How well do first-principles methods describe K9BiP4S16 (P21212)?

### Volume
| source | value | notes |
|---|---|---|
| r2SCAN+rVV10 | 25.76 Å³/atom | calculated |
| expt. | 26.44 Å³/atom | 273 K, diffraction |